Simulation summary

At the PET-OMat-S (machine-learned potential) level, ordered LiTa0.5Nb0.5O3 [No. 146] shows a cell volume per atom of 10.9 Å3/atom. At the DFT-PBEsol level, LiNbO3 (LN) [No. 12] (+1.6% uniaxial deformation along [100], cell otherwise fixed) shows an avg. NN distance rNN of 1.971 Å, a distance from lithium to the closest atom in its first coordination shell of 2.029 Å and a largest Li–ligand distance in the first coordination shell of 2.105 Å. According to DFT (r2SCAN), AuCu7In4 [No. 10] (constrained to the Ni7AuIn4 lattice) has a density of states within about 0.4 eV of the Fermi energy of 0.208 states/eV per atom. At the DFT-PBE level, AgGeLiO3 [No. 25] ([001] axis strained uniaxially by +0.5%) shows a largest Ag–ligand distance in the first coordination shell of 2.509 Å and a mean transverse strain ε_trans of -0.090 %. According to DFT-PBE, MoO6Te [No. 127] (remark: doubtful) has a harmonic average of the effective mass of holes over crystal directions of 1.758 m₀. According to MACE-MPA-0 (machine-learned potential), AlCoCu2 [No. 99] has a bulk modulus B of 152 GPa. At the PBE+U level, CsF6FeZn [No. 74] shows a length of lattice vector a of 7.414 Å, a unit cell dimension b of 7.549 Å and a c lattice constant of 10.65 Å. According to DFT (r2SCAN), Al2HfO6Sr [No. 155] has a length of lattice vector a of 5.250 Å, a c lattice constant of 12.76 Å, a mass per unit volume of 6.803 g/cc and an avg. NN distance rNN of 1.953 Å. According to PBE+U, AlEu4Tl [No. 216] has a cell volume per atom of 36.4 Å3/atom. At the DFT-PBEsol level, Mg4SSe3 [Pm] shows a length of lattice vector a of 6.688 Å, a unit cell dimension b of 4.168 Å, a c lattice constant of 7.226 Å, a mass per unit volume of 3.018 g/cc and an avg. NN distance rNN of 2.509 Å. At the PET-MAD-S 1.6 (machine-learned potential) level, Ga2Al3As5 [R3m] (remark: without LO-TO splitting) shows a maximum zone-center phonon frequency (no LO-TO splitting) of 387 1/cm. According to DFT-PBEsol, ordered In0.5Al0.5P0.5As0.5 [No. 160] (+3% (0001) biaxial strain, out-of-plane dimension fixed) has an avg. NN distance rNN of 2.507 Å, a distance from aluminum to the closest atom in its first coordination shell of 2.468 Å and a largest Al–ligand distance in the first coordination shell of 2.512 Å. According to DFT (r2SCAN), Al2BiO8Ta [No. 3] has a cell volume per atom of 10.4 Å3/atom. According to SevenNet-l3i5+D3(BJ) (machine-learned potential), CdSnO3 (cadmium metastannate) [No. 155] has a formation energy per atom of -1.47 eV atom⁻¹. At the DFT-PBEsol level, Au2ZnSnS4 [I-42m] shows a mass per unit volume of 6.636 g/cc, an avg. NN distance rNN of 2.390 Å, a length of lattice vector a of 5.537 Å, a c lattice constant of 11.53 Å and an average distance from the S site to its 4 nearest neighbors of 2.432 Å. At the SCAN level, AlCuGa [No. 47] shows a density of states within about 0.2 eV of the Fermi energy of 0.309 states/eV per atom and a Fermi velocity averaged over the Fermi surface of 10.79 10⁵ m/s. At the DFT-PBE level, wurtzite AlAs [P63mc] (-2.4% uniaxial strain along [11-20]) shows a computed bandgap of 1.50 eV. Experiment gives unstrained AlAs (F-43m) a band gap of 2.16 eV (approximate). According to DFT (LDA), ordered Sc0.5In0.5N [No. 31] ([001] axis strained uniaxially by +0.8%) has an electron band mass of 0.36 m₀. According to EAM (force field), L12 Cu3Ag [Pm-3m] (+1% biaxial strain in the (001) plane) has a strain-induced change in total energy of 0.971 meV/atom and an average in-plane stress (σxx + σyy)/2 (tensile > 0) of 1.129 GPa. According to MACE-MPA-0 (machine-learned potential), LiGaTe2 [R3m] (remark: without LO-TO splitting) has a maximum zone-center phonon frequency (no LO-TO splitting) of 390 1/cm. In experiments on LiGaTe2 (I-42d), the highest zone-centre phonon is 340 cm⁻¹ (Raman and infrared spectra). According to DFT-PBE, ordered Cd0.6Zn0.4O [No. 166] ([0001] axis strained uniaxially by +2%) has a length of lattice vector a of 3.216 Å, a c lattice constant of 40.92 Å, a mass per unit volume of 7.447 g/cc, an avg. NN distance rNN of 2.271 Å, a distance from cadmium to the closest atom in its first coordination shell of 2.361 Å and a largest Cd–ligand distance in the first coordination shell of 2.379 Å. According to PW91, CdMgO6Zn4 [No. 146] has an electron band mass of 0.18 m₀. At the HSE06@PBE level, Ge2CO2 [I-4m2] (-1.6% biaxial strain in the (001) plane) shows a computed bandgap of 2.84 eV. According to DFT-PBEsol, ordered Ba0.5Ca0.5SnO3 [No. 123] has a length of lattice vector a of 4.071 Å, a c lattice constant of 8.133 Å, a mass per unit volume of 6.293 g/cc and an avg. NN distance rNN of 2.190 Å. According to HSE06@PBE, ordered KCl0.5Br0.5 [No. 123] has a computed Eg^dir of 5.316 eV. According to MACE-MPA-0 (machine-learned potential), Li3Cl2Br [P-6m2] (remark: without LO-TO splitting) has a maximum zone-center phonon frequency (no LO-TO splitting) of 408 1/cm. At the DFT-PBEsol level, full-Heusler NbFe2Al [Fm-3m] (-0.75% biaxial strain in the (001) plane) (remark: doubtful: the gap is so narrow that the bands may be crossed or inverted) shows a computed bandgap of 0.14 eV. At the DFT (r2SCAN) level, AuCu3Sn4 [No. 51] shows a length of lattice vector a of 5.234 Å, a unit cell dimension b of 4.175 Å, a c lattice constant of 14.53 Å, a mass per unit volume of 9.020 g/cc and an avg. NN distance rNN of 2.655 Å. At the WC level, BaC2Cl2N2PbS2 [No. 6] shows an electron band mass of 0.81 m₀. At the LAK level, ordered AlP0.25As0.75 [No. 8] (constrained to the Ga4PAs3 lattice) shows a harmonic average of the effective mass of holes over crystal directions of 0.361 m₀. According to DFT-PBE, CaCO3 (calcium carbonate) [No. 62] ([001] axis strained uniaxially by -2%) has an electron band mass of 1.44 m₀. At the DFT-PBEsol level, Li9P2N [R-3m] (+3% biaxial strain in the (10-10) plane) shows a c lattice constant of 13.69 Å, a mass per unit volume of 1.117 g/cc, an avg. NN distance rNN of 2.210 Å, a distance from lithium to the closest atom in its first coordination shell of 1.941 Å, a largest Li–ligand distance in the first coordination shell of 2.699 Å and a strain component in the direction normal to (10-10) of -0.709 %.